DFT results

| formula | symmetry | theory | remark | atomic volume [Å³/atom] | observed |
|---|---|---|---|---|---|
| Mg4STe3 | Cm | r2SCAN | doubtful: two programs disagree under PBEsol | 31 | - |
| cubic TaN | Pm$\bar{3}$m | MACE-MPA-0 (machine-learned potential) | - | 13 | TaN (P6/mmm): volume 11.31 Å³/atom (diffraction) |
| rhombohedral Cd$_3$Be$_2$Se$_5$ | R3m | r2SCAN | - | 24 | - |
| rhombohedral SnMg$_4$Se$_2$Te$_3$ | R3m | HISS+SOC | - | 25 | - |